First-principles data

Sc$_2$Ca [I4/mmm] / r2SCAN / volume: 30 Å³/atom
BaLi$_2$As$_2$ [I4/mmm] / r²SCAN+rVV10 / volume: 22 Å³/atom
Li2MgPd3 [P-3m1] / r2SCAN / volume: 15 Å³/atom
AuSiAs [R3m] / r2SCAN / volume: 23 Å³/atom
TcP [P$\bar{6}$m2] / PBEsol / volume: 14 Å³/atom
Mo$_6$KS$_6$ [P$\bar{6}$] / r²SCAN+rVV10 / volume: 22 Å³/atom
Pb$_{17}$Hg$_{24}$Se$_{11}$ [Amm2] / r2SCAN / volume: 28 Å³/atom
Hf2ZrPd [P4/mmm] / r2SCAN / volume: 20 Å³/atom
GaLaO$_3$ [Pm$\bar{3}$m] / HSE06 / volume: 12 Å³/atom; vs measured: GaLaO3 (Pnma): volume 11.74 Å³/atom (diffraction)
CoMg$_6$Ge$_2$H$_6$ [P$\bar{3}$m1] / r2SCAN / volume: 13 Å³/atom
TiP2OS6 [Fdd2] / r2SCAN / volume: 30 Å³/atom
ScLiS$_2$ [Cmmm] / r2SCAN / volume: 18 Å³/atom
SrRbSb [P4/nmm] / r²SCAN+rVV10 / volume: 45 Å³/atom
AlPt$_3$ [Pm$\bar{3}$m] / r2SCAN / volume: 15 Å³/atom
LiNa$_2$F$_3$ [C2/c] / PBEsol / volume: 11 Å³/atom
AlLiK$_2$H$_3$F$_3$ [R3m] / r²SCAN+rVV10 / volume: 12 Å³/atom
HfTl$_2$Se$_3$ [C2/m] / r²SCAN+rVV10 / volume: 28 Å³/atom; vs measured: HfTl2Se3 (P21/m): volume 27.78 Å³/atom (296 K, diffraction)
YReB4 [Cmmm] / r2SCAN / volume: 10 Å³/atom
TiPdBa$_2$O$_6$ [P3m1] / HSE06 / volume: 15 Å³/atom
Cu$_2$MgTh$_2$P$_4$ [R$\bar{3}$m] / r2SCAN / volume: 20 Å³/atom
AuRaH$_2$ [I4/mcm] / r2SCAN / volume: 19 Å³/atom
TiZnCu$_2$S$_4$ [I$\bar{4}$] / r²SCAN+rVV10 / volume: 19 Å³/atom
AlIrOsB2 [P4/nmm] / r2SCAN / volume: 11 Å³/atom
RbHS [P4/nmm] / r²SCAN+rVV10 / volume: 23 Å³/atom